With DFT-r2SCAN, we obtain for P_Se in a sheet of NbSSe (25% P doping) a density of electronic states g(E) within roughly 0.4 eV on either side of the Fermi level of 0.635 states/eV per atom.
Calculations on tantalum tungsten platinum silicide (Ta2WPtSi4) (Pm) with AM05 yield a density of electronic states g(E) within roughly 0.4 eV on either side of the Fermi level of 0.553 states/eV per atom.
With WC, we obtain for TiMoN2 (P3m1) (remark: doubtful: the average over energy may be far from the value at the Fermi level itself, and can even change the other way) a density of electronic states g(E) within roughly 0.4 eV on either side of the Fermi level of 0.495 states/eV per atom.
With DFT-PBEsol, we obtain for titanium iridium silicide (TiIrSi2) (P2_1/m) a density of electronic states g(E) within roughly 0.4 eV on either side of the Fermi level of 0.547 states/eV per atom.
With rVV10, we obtain for a neutral vanadium self-interstitial in niobium vanadium molybdenum sulfide (NbVMo2S8) (P-6m2) (simulation box of 36 atoms) a density of electronic states g(E) within roughly 0.4 eV on either side of the Fermi level of 0.397 states/eV per atom, a spin polarization near the Fermi level of -5.87 %, a net spin magnetization integrated over the cell of 4.221 μ_B and a largest on-site spin moment of 1.549 μ_B.
With DFT (LDA), we obtain for chromium(III) telluride (R-3) (remark: doubtful) a density of electronic states g(E) within roughly 0.4 eV on either side of the Fermi level of 0.569 states/eV per atom.
With DFT-PBEsol, we obtain for B_C (site 1 of 2) in AlC4SiTi6 (P-6m2) (on 1 of 16 sublattice sites) a density of electronic states g(E) within roughly 0.4 eV on either side of the Fermi level of 0.312 states/eV per atom.
With DFT-r2SCAN, we obtain for copper gallium sulfide (Pmn2_1) a density of electronic states g(E) within roughly 0.4 eV on either side of the Fermi level of 0.033 states/eV per atom.
With DFT-PBE, we obtain for neutral V_S (3-fold site) in magnesium nickel sulfide (MgNi4S8) (R-3m) (simulation box of 26 atoms) (remark: doubtful) a density of electronic states g(E) within roughly 0.4 eV on either side of the Fermi level of 0.588 states/eV per atom.
Calculations on ScAu3 (P63/mmc) with AM05 yield a density of electronic states g(E) within roughly 0.4 eV on either side of the Fermi level of 0.515 states/eV per atom.
With DFT-PBEsol, we obtain for Si_Ga in cobalt copper gallium arsenide (CoCuGaAs) (Pmn2_1) (on 1 of 8 sublattice sites) a density of electronic states g(E) within roughly 0.4 eV on either side of the Fermi level of 0.453 states/eV per atom.
With DFT-r2SCAN, we obtain for neutral O_i in hafnium molybdenum arsenide (HfMoAs2) (Imm2) (simulation box of 36 atoms) a density of electronic states g(E) within roughly 0.4 eV on either side of the Fermi level of 0.245 states/eV per atom.
Calculations on W_Nb in niobium diantimonide (C2/m) (8.33% W doping) with DFT-PBE yield a density of electronic states g(E) within roughly 0.4 eV on either side of the Fermi level of 0.283 states/eV per atom.
Calculations on S substituting for As in ZnSiAsBi (R3m) (1 in 7) with DFT-PBEsol yield a density of electronic states g(E) within roughly 0.4 eV on either side of the Fermi level of 0.133 states/eV per atom.
Calculations on hafnium tantalum silicide (HfTa2Si6) (C222) with r2SCAN+D3(BJ)-ATM+SOC yield a density of electronic states g(E) within roughly 0.4 eV on either side of the Fermi level of 0.224 states/eV per atom.
With DFT-PBE, we obtain for Ba substituting for La in LaIn3 (Pm-3m) (1 in 8) a density of electronic states g(E) within roughly 0.4 eV on either side of the Fermi level of 0.489 states/eV per atom.
With DFT-PBE, we obtain for β-MnO2 (P42/mnm) a density of electronic states g(E) within roughly 0.4 eV on either side of the Fermi level of 0.234 states/eV per atom and a largest on-site spin moment of 2.465 μ_B. Experimentally, it has an ordered moment of 2.34 μB (for Mn).
Calculations on nickel disilicide (Fm-3m) with DFT-PBEsol yield a density of electronic states g(E) within roughly 0.4 eV on either side of the Fermi level of 0.293 states/eV per atom.
With rev-vdW-DF2, we obtain for B_C (next to 4 Si) in C2SiW (P3m1) (on 1 of 16 sublattice sites) a density of electronic states g(E) within roughly 0.4 eV on either side of the Fermi level of 0.286 states/eV per atom.
With DFT-r2SCAN, we obtain for Cu_Ni in cobalt nickel silicide (Co3Ni2Si10) (P-1) (on 1 of 4 sublattice sites) a density of electronic states g(E) within roughly 0.4 eV on either side of the Fermi level of 0.172 states/eV per atom.
Calculations on a neutral N interstitial in Hf2Zr3N5 (C2/m) (30-atom cell) with DFT-PBE yield a density of electronic states g(E) within roughly 0.4 eV on either side of the Fermi level of 0.284 states/eV per atom.
With DFT-r2SCAN, we obtain for neutral Si_Ga in thorium gallium silicide (ThGaSi) (I-4m2) (simulation box of 30 atoms) a density of electronic states g(E) within roughly 0.4 eV on either side of the Fermi level of 0.603 states/eV per atom.
Calculations on ordered In0.5Ga0.5Bi (R3m) with DFT (LDA) yield a density of electronic states g(E) within roughly 0.4 eV on either side of the Fermi level of 0.145 states/eV per atom.
Calculations on intermetallic Co2Ag (P-3m1) with AM05 yield a density of electronic states g(E) within roughly 0.4 eV on either side of the Fermi level of 0.887 states/eV per atom, a spin polarization near the Fermi level of -62.90 % and a largest on-site spin moment of 1.712 μ_B.